[GGA-PBEsol] ZnCuO2 (P4/nmm): V/N = 12.6 Å^3/atom
[GGA-PBE] VWO4 (P2/m), -0.75% axial strain in the [001] direction: electronic density of states near the Fermi level (within about 0.4 eV) = 0.472 states/eV per atom, largest on-site spin moment = 1.308 μ_B, strain energy Es = 0.366 meV/atom, tension-positive uniaxial stress = -1.351 GPa
[PET-OMat-S (machine-learned potential)] Li2CuW2O8 (P-1), +1.5% uniaxial strain along [100]: V/N = 11.5 Å^3/atom; vs observed: unstrained Li2CuW2O8 (P-1): volume = 10.64 Å³/atom (diffraction)
[GGA-PBE] GaZnNi2 (Pmm2): unit cell dimension a = 2.833 Å, cell parameter along the b axis = 5.973 Å, lattice constant c = 8.702 Å, theoretical density = 8.540 g/cm³, mean nearest-neighbour (NN) spacing = 2.498 Å, shortest Ga–X distance (X in the first shell) = 2.475 Å
[DFT-LDA] ZnMgPI, sheet, ΔL/L0 = +3% along the in-plane direction orthogonal to a shortest lattice vector, other dimensions clamped (remark: without LO-TO splitting): maximum zone-center phonon frequency (no LO-TO splitting) = 434 cm^-1
[GGA-PBE] Zr3NbO8 (Pmm2) (remark: without LO-TO splitting): maximum zone-center phonon frequency (no LO-TO splitting) = 671 cm^-1
[MACE-MPA-0 (machine-learned potential)] GaB3As3Sb (Pmm2): bulk modulus B = 100 GPa
[PBE+D3(BJ)] ordered In0.5Ga0.5Se (R3m), using the InGaS2 cell parameters (remark: without LO-TO splitting): maximum zone-center phonon frequency (no LO-TO splitting) = 288 cm^-1
[r²SCAN+rVV10] cubic perovskite BaNbO3 (Pm-3m): electronic density of states near the Fermi level (within about 0.2 eV) = 0.259 states/eV per atom
[r²SCAN] PtSnSe4, sheet: electron affinity χ = 4.68 eV
[GGA-PBE] Ag2Sb2O3Se3 (R3), at 4 GPa: V/N = 19.5 Å^3/atom
[PET-MAD-S 1.6 (machine-learned potential)] CrTiC2 (R-3m), (0001) biaxial strain, ε = -1.6%: V/N = 9.0 Å^3/atom
[GGA-PBEsol] Ti3La2Li2O10 (I4/mmm), ε_biax = +1.5% in the (110) plane, all other strains zero: conduction-band effective mass = 0.59 m0
[DFT-LDA] cubic SRO (remark: doubtful): formation energy from the elements = -2.18 eV/atom
[GGA-PBE] Ag3Li (P63/mmc) (remark: doubtful): electronic density of states near the Fermi level (within about 0.2 eV) = 0.312 states/eV per atom
[r²SCAN+D3(BJ)] ordered WSe1.75Te0.25 (Pm), (001) biaxial strain, ε = +1.6%: computed bandgap energy = 0.84 eV
[MACE-MPA-0 (machine-learned potential)] GeYInSe4 (I-4m2) (remark: without LO-TO splitting): maximum zone-center phonon frequency (no LO-TO splitting) = 179 cm^-1
[PET-OMAD-S (machine-learned potential)] ordered Sn0.625Si0.375 (P-43m): V/N = 28.8 Å^3/atom
[r²SCAN] WS3 (P4/ncc): computed minimum direct band gap = 1.083 eV
[rev-vdW-DF2] TlMgLi2 (Fm-3m): formation energy from the elements = -0.21 eV/atom
[MACE-MPA-0 (machine-learned potential)] InNaS2 (R-3m): V/N = 21.5 Å^3/atom; vs observed: volume = 20.76 Å³/atom (diffraction)
[GLLB-SC] boron thiophosphate (I222), ε_biax = +3.6% in the (001) plane, all other strains zero: computed bandgap energy = 3.86 eV; vs observed: unstrained BPS4 (alloy, Ibam): band gap = 3.3 eV (UV-vis-NIR spectroscopy)
[SevenNet-0 (machine-learned potential)] Li2Ag2OI2 (I4/mmm): V/N = 22.4 Å^3/atom
[SevenNet-0 (machine-learned potential)] CoCu2SiS4 (I-42m), (001) biaxial strain, ε = +0.8%: strain energy Es = 0.393 meV/atom, average in-plane normal stress (+ tensile, − compressive) = 0.453 GPa